Simulation summary

1. tin disulfide (Pbcn): HSE E<sub>form</sub> -0.21 eV per atom; vs experimental value: SnS2 (CdI2 type, P-3m1): formation enthalpy -148 kJ/mol
2. AlBAs2 (P-4m2), -2% biaxial strain in the (100) plane: r²SCAN energy relative to the unstrained structure 10.99 meV atom⁻¹, avg. in-plane stress (+ = tension) -4.963 GPa
3. Sn3S2Se4 (Cm), +1% biaxial strain in the (001) plane: r2SCAN+D3(BJ) lattice parameter a 14.06 Å, cell length b 3.809 Å, c-axis length 8.910 Å, density 5.317 g/cm3, avg. NN distance r<sub>NN</sub> 2.640 Å, minimum first-shell distance around S 2.577 Å
4. CsCl-type PdLi: GGA-PBEsol volume per atom 12.7 Å³/atom; vs experimental value: volume 13.31 Å³/atom (diffraction)
5. LuGa<sub>2</sub>AlO<sub>6</sub> (R-3): DSH calculated minimum direct band gap 6.723 eV
6. K<sub>2</sub>HgTe<sub>2</sub> (I4/mmm): HSE density 3.755 g/cm3, avg. NN distance r<sub>NN</sub> 3.010 Å, lattice parameter a 5.082 Å, c-axis length 18.29 Å, average K-site bond length (5 nearest neighbors) 3.610 Å
7. Na<sub>2</sub>SiS<sub>3</sub> (Cmc2<sub>1</sub>): HSE calculated minimum direct band gap 4.289 eV
8. Ga<sub>4</sub>Se<sub>5</sub>S (Cm): MACE-MPA-0+D3(BJ) (machine-learned potential) B<sub>0</sub> 37 GPa
9. RuAg (P4/mmm): rSCAN D(E) averaged from about 0.2 eV below to about 0.2 eV above E<sub>F</sub> 1.294 states/eV per atom, avg. Fermi velocity v<sub>F</sub> 3.909 10⁵ m/s
10. 2H-vanadium disulfide: rVV10 lowest optical-branch frequency at the BZ center (negative for an imaginary mode) 28.93 cm⁻¹
11. ScAl<sub>3</sub>N<sub>4</sub> (Pm), +3% biaxial strain in the (100) plane, other dimensions held: HSE calculated energy band gap 4.40 eV
12. Zr<sub>3</sub>Pt<sub>2</sub>LiZn<sub>3</sub> (P-62m): PET-OMAD-S (machine-learned potential) B<sub>0</sub> 116 GPa
13. Ti<sub>2</sub>TaS<sub>5</sub>Se (P3m1), at 1.5 GPa: r2SCAN+rVV10 D(E) averaged from about 0.2 eV below to about 0.2 eV above E<sub>F</sub> 0.310 states/eV per atom
14. YZn<sub>2</sub>Al (Amm2): SOGGA (remark: doubtful: it includes the strain energy of another functional's geometry) E<sub>form</sub> -0.39 eV per atom
15. Sn<sub>3</sub>Se<sub>4</sub>Te<sub>2</sub> (P-3m1): rev-vdW-DF2 (remark: doubtful: it relaxed to a cell whose proportions differ from the given one's by over 8%) E<sub>form</sub> -0.22 eV per atom
16. CsRbHfCl6 (F-43m): LDA (VWN) (remark: doubtful: it includes the strain energy of another functional's geometry) ΔE<sub>mix</sub> vs. R-3 Rb<sub>2</sub>HfCl<sub>6</sub> and R-3 Cs<sub>2</sub>HfCl<sub>6</sub> 2.297 meV atom⁻¹